Computed values

formula; space group; system; functional; remark; result; experimental value
GaIn6P7; R3m; neutral In vacancy (site 2 of 6), 42-atom cell, from the pure elements; r2SCAN+rVV10; doubtful: it includes the strain energy of another functional's geometry; formation energy 4.65 eV; -
LaBO3; -; slab cut parallel to the (010) plane, thickness ≈ 8 Å, S substituted for the outermost O; DFT (r2SCAN); -; electron affinity 3.26 eV; -
monoclinic HfO2; P21/c; (010) surface, 7.7 Å film; DFT (PBE); doubtful: it includes the strain energy of another functional's geometry; surface energy 2.52 J/m2; -
hcp Al; -; -; EAM (force field); -; volume 17.1 Å³/atom; Al (Fm-3m): volume 16.60 Å³/atom (diffraction)
Pd5Al3; Pbam; -; DFT (PBEsol); -; density of states within about 0.4 eV of the Fermi level 0.323 states/eV per atom; -
SrAg2; Imma; Zr substituting for Sr, 1 in 8; optB88-vdW; -; density of states within about 0.4 eV of the Fermi level 0.555 states/eV per atom; -
InN; -; slab cut parallel to the (10-10) plane, thickness ≈ 12 Å, Ga substituted for the outermost In; DFT (LDA); -; calculated smallest direct gap 0.416 eV; -
scheelite-type CaZnF4; -; (001) surface plane, 11.0-Å-thick slab; DFT (r2SCAN); -; surface energy 0.61 J/m2; -
LaYO3; P3m1; (11-20) surface plane, 7.6-Å-thick slab; DFT (PBE); -; calculated band gap 2.83 eV; -
Y3In2Al2GaN8; Cm; neutral gallium self-interstitial, 32-atom supercell, elemental reference states; DFT (PBEsol); -; formation energy 4.98 eV; -
zinc-blende HgSe; F-43m; (110) surface, 8.7 Å film; DFT (LDA); -; electron affinity 5.01 eV; -
InAl3; Pmmm; (110) surface, 9.6 Å film; DFT (PBEsol); -; work function 4.01 eV; -
Ti4AgCu; P4/mmm; (110) surface plane, 6.2-Å-thick slab; optB88-vdW; -; work function 4.08 eV; -
Ta2V3Si; P6_3/mmc; (10-10) surface plane, 8.4-Å-thick slab; DFT (PBEsol); -; density of states within about 0.2 eV of the Fermi level 1.056 states/eV per atom; -
Ir2PtNiSi4; Pm; -; LAK; -; calculated band gap 0.00 eV; -
TaNbCN; R3m; neutral carbon vacancy defect, 28-atom supercell, elemental reference states; DFT (LDA); -; formation energy 1.00 eV; -